Calculated properties

optB86b-vdW run on SnO (Pca2_1) finished: volume = 19.2 Å³ per atom [measured: SnO (P4/nmm): volume = 17.48 Å³/atom (diffraction)]
DFT (PBEsol) run on ZrNb3Sn2C2 (P3m1), wavelength: 450, thickness: 10 finished: least plasma energy over polarisations = 2.94 eV, reflectance at 450 nm = 48 %, plasmonic quality −ε1/ε2 at 450 nm = 0.00, lightness L* = 74, redness a* = 2, yellowness b* = -2